Volume: theory against experiment

### C10H6Cd2O10 (C2/c)
| source | value | notes |
|---|---|---|
| lab | 10.29 Å³/atom | 293 K, diffraction |
| r2SCAN+rVV10 | 9.94 Å³/atom | calculated |

### EuCl3·6H2O (P2/c)
| source | value | notes |
|---|---|---|
| lab | 11.33 Å³/atom | 293 K, diffraction |
| lab | 11.35 Å³/atom | diffraction |
| r2SCAN+rVV10 | 11.01 Å³/atom | calculated |

### C6H10NNaO9S (P-1)
| source | value | notes |
|---|---|---|
| lab | 9.87 Å³/atom | 296 K, diffraction |
| r2SCAN+rVV10 | 9.21 Å³/atom | calculated |

### Mo3S3Br (R-3)
| source | value | notes |
|---|---|---|
| lab | 19.46 Å³/atom | diffraction |
| optB86b-vdW | 19.4 Å³/atom | calculated |
| r2SCAN+rVV10 | 19.45 Å³/atom | calculated |
| r2SCAN meta-GGA | 19.89 Å³/atom | calculated |

### Na4Zr2Si3O12 (R-3c)
| source | value | notes |
|---|---|---|
| lab | 12.56 Å³/atom | diffraction |
| lab | 12.87 Å³/atom | diffraction |
| r2SCAN meta-GGA | 12.86 Å³/atom | calculated |

### Li2MnF5 (C2/c)
| source | value | notes |
|---|---|---|
| lab | 10.62 Å³/atom | diffraction |
| r2SCAN meta-GGA | 10.46 Å³/atom | calculated |
| r2SCAN+U | 10.48 Å³/atom | calculated |
| DFT (PBE) | 11.16 Å³/atom | calculated |
| PBE+U | 11.09 Å³/atom | calculated |
| r2SCAN+rVV10 | 10.27 Å³/atom | calculated |

### C4H6O2S4 (P-1)
| source | value | notes |
|---|---|---|
| lab | 13.15 Å³/atom | 123 K, diffraction |
| r2SCAN+rVV10 | 12.59 Å³/atom | calculated |

### C5H6N2NiO6 (P-1)
| source | value | notes |
|---|---|---|
| lab | 9.49 Å³/atom | 100 K, diffraction |
| lab | 9.54 Å³/atom | 200 K, diffraction |
| r2SCAN+U+rVV10 | 9.21 Å³/atom | calculated |

### Cs2U2W2O13 (P-1)
| source | value | notes |
|---|---|---|
| lab | 18.64 Å³/atom | 298 K, diffraction |
| r2SCAN meta-GGA | 19.1 Å³/atom | calculated |

### C2H10As2N2O4 (C2/c)
| source | value | notes |
|---|---|---|
| lab | 9.85 Å³/atom | 100 K, diffraction |
| r2SCAN+rVV10 | 9.64 Å³/atom | calculated |

### C4H16Cl2CuN4O8 (P-1)
| source | value | notes |
|---|---|---|
| lab | 9.48 Å³/atom | 293 K, diffraction |
| r2SCAN+U+rVV10 | 8.75 Å³/atom | calculated |
| r2SCAN+rVV10 | 8.76 Å³/atom | calculated |

### Cu3Cr4(PO4)6 (P-1)
| source | value | notes |
|---|---|---|
| lab | 10.67 Å³/atom | diffraction |
| r2SCAN+U | 10.71 Å³/atom | calculated |

### Ba4Fe3S6F4 (Pnma)
| source | value | notes |
|---|---|---|
| lab | 21.15 Å³/atom | 293 K, diffraction |
| r2SCAN meta-GGA | 21.25 Å³/atom | calculated |

### KLiWO4·H2O (Pbca)
| source | value | notes |
|---|---|---|
| lab | 13.34 Å³/atom | 293 K, diffraction |
| r2SCAN meta-GGA | 13.12 Å³/atom | calculated |

### KSmP4O12 (C2/c)
| source | value | notes |
|---|---|---|
| lab | 13.39 Å³/atom | diffraction |
| r2SCAN meta-GGA | 13.39 Å³/atom | calculated |

### Ce2InGe2 (P4/mbm)
| source | value | notes |
|---|---|---|
| lab | 25.06 Å³/atom | diffraction |
| MACE-MPA-0 (machine-learned potential) | 24.52 Å³/atom | calculated |
| r2SCAN meta-GGA | 25.1 Å³/atom | calculated |
| DFT (PBEsol) | 23.26 Å³/atom | calculated |